First-principles data

1. ordered Mg0.75Hg0.25Se (R-3m, #166): PET-OMAD-S (machine-learned potential) (remark: without LO-TO splitting) ω_max(Γ) 303 1/cm
2. ordered Na2Se0.25S0.75 (Pm-3m, #221): PBEsol m_e* 0.27 m_e
3. YZrBi (I4/mmm, #139): TM E_f -0.67 eV per atom
4. CaCuAl (P4/nmm): r2SCAN phonon resistivity ρ_ph perpendicular to c at T = 300 K 8.595 uOhm cm, c-axis resistivity due to electron-phonon scattering at 300 K 43.54 uOhm cm, electron-phonon coupling parameter 0.335, electron mean free path λ (300 K) 10.66 nm
5. SrMgCu2Ga2 (P-3m1, #164): PBEsol lowest optical phonon frequency at Γ (imaginary shown as negative) 89.34 1/cm, phonon resistivity ρ_ph perpendicular to c at T = 300 K 8.798 uOhm cm, c-axis resistivity due to electron-phonon scattering at 300 K 94.85 uOhm cm, electron-phonon coupling parameter 0.344, electron mean free path λ (300 K) 10.94 nm
6. 2H-indium(III) arsenide, -1.6% uniaxial strain along [0001]: GFN1-xTB (tight binding) (remark: without LO-TO splitting) ω_max(Γ) 236 1/cm [experiment: InAs (P63mc): highest zone-centre phonon 217.2 cm⁻¹ (nanostructure, 78 K, Raman scattering)]
7. CsCl-type potassium hydride, -2.4% biaxial strain in the (001) plane: optPBE-vdW calculated VBM–CBM gap 2.44 eV
8. AuSnBi (F-43m): r2SCAN lowest optical phonon frequency at Γ (imaginary shown as negative) 75.39 1/cm
9. Ba2CdH6 (Fm-3m, #225): PBEsol+D3(BJ) total (electronic + ionic) dielectric constant 18.8
10. NiIr7 (Fm-3m, #225): PBEsol average DOS within approximately ±0.2 eV of the Fermi level 1.087 states/eV per atom, degree of spin polarisation around E_F 2.54 %, maximum site-projected spin moment 0.888 μ_B
11. WVGe2Si2 (Amm2): PBEsol+DMFT calculated VBM–CBM gap 0.00 eV
12. HfTa3Nb2C6 (P3m1, #156): MACE-MPA-0 (machine-learned potential) Voigt–Reuss–Hill shear modulus 204.5 GPa, Young's modulus (Voigt–Reuss–Hill average) 513.0 GPa, elastic modulus C11 606.5 GPa, elastic modulus C12 200.7 GPa, elastic modulus C13 232.0 GPa, elastic modulus C33 590.8 GPa